Calculated properties

1. WNCl$_{2}$ (Cmcm): r²SCAN+U+rVV10 cell volume per atom 23.8 A^3/atom
2. AuCuK$_{2}$Cl$_{6}$ (C2/m): HSEsol cell volume per atom 27.4 A^3/atom
3. Be$_{2}$Mn$_{2}$CsAs$_{3}$ (P4mm): r²SCAN+rVV10 cell volume per atom 20.7 A^3/atom
4. Cu$_{2}$MgP$_{2}$O$_{8}$ (P1): r²SCAN cell volume per atom 10.9 A^3/atom
5. GaIn$_{4}$AuNi$_{2}$ (R-3m): r²SCAN cell volume per atom 18.8 A^3/atom
6. Cs$_{3}$Cl$_{2}$ (R-3m): optB86b-vdW cell volume per atom 52.9 A^3/atom
7. TlCsCl$_{4}$ (I4$_{1}$/a): r²SCAN cell volume per atom 36.9 A^3/atom
8. TiNiSi-type CoMnSi: r²SCAN+rVV10 cell volume per atom 11.9 A^3/atom; vs expt.: volume = 12.34 Å³/atom (diffraction)
9. Rb2Mn8Se9 (C2/m): PBE cell volume per atom 30.6 A^3/atom
10. AlCuPd$_{6}$ (P4/mmm): r²SCAN cell volume per atom 14.3 A^3/atom
11. NpCrS$_{3}$ (Pnma): r²SCAN cell volume per atom 18.9 A^3/atom
12. FeTl$_{2}$LiCl$_{6}$ (Fm-3m): r²SCAN+U+rVV10 cell volume per atom 23.3 A^3/atom
13. ZnBiF$_{6}$ (R-3): r²SCAN cell volume per atom 15.4 A^3/atom
14. Au$_{2}$SrNaSb$_{2}$ (P3m1), no spin: r²SCAN+rVV10 cell volume per atom 25.3 A^3/atom
15. PdCaF$_{6}$ (R-3): r²SCAN+rVV10 cell volume per atom 13.6 A^3/atom; vs expt.: volume = 14.18 Å³/atom (diffraction)
16. rock-salt SrS (Fm-3m): HSE06 cell volume per atom 27.4 A^3/atom; vs expt.: volume = 27.27 Å³/atom (diffraction)
17. BiSnHo (Cmcm): r²SCAN+rVV10 cell volume per atom 27.4 A^3/atom
18. Hg$_{3}$AsSe$_{4}$I (P6$_{3}$mc): r²SCAN+D4 cell volume per atom 31.9 A^3/atom
19. Th$_{2}$MoO$_{12}$P$_{2}$ (C2/c): r²SCAN+U cell volume per atom 20.1 A^3/atom
20. Al$_{8}$FeMn$_{4}$ (Immm), no spin: r²SCAN cell volume per atom 12.6 A^3/atom
21. In$_{3}$Rh$_{4}$Dy (P4/mmm): r²SCAN cell volume per atom 17.2 A^3/atom
22. NaBC$_{2}$O$_{6}$ (C222$_{1}$): r²SCAN cell volume per atom 11.6 A^3/atom
23. LiSbO3 (R-3): r²SCAN cell volume per atom 11.3 A^3/atom; vs expt.: LiSbO3 (Pnna): volume = 10.78 Å³/atom (diffraction)
24. MoCrCCl$_{2}$ (P2/m): r²SCAN+rVV10 cell volume per atom 15.7 A^3/atom
25. Cd$_{3}$LiCsTe$_{4}$ (R3m): r²SCAN cell volume per atom 35.4 A^3/atom
26. PdMnK$_{2}$F$_{6}$ (P2$_{1}$/c): r²SCAN+U cell volume per atom 14.9 A^3/atom
27. TaFePb$_{2}$O$_{6}$ (R3m): r²SCAN+U cell volume per atom 12.9 A^3/atom
28. spinel MgTm$_{2}$Se$_{4}$: HSEsol cell volume per atom 26.5 A^3/atom
29. Nb$_{2}$Ca$_{4}$O$_{9}$ (P3): r²SCAN cell volume per atom 13.3 A^3/atom
30. Pd$_{3}$Mn (Fm-3m): r²SCAN cell volume per atom 15.1 A^3/atom; vs expt.: Pd3Mn (I4/mmm): volume = 14.83 Å³/atom (diffraction)
31. tetragonal Ag2BeSiS4 (I-4): r²SCAN cell volume per atom 19.1 A^3/atom
32. FeRb$_{3}$S$_{3}$ (P-62m): PBE cell volume per atom 33.7 A^3/atom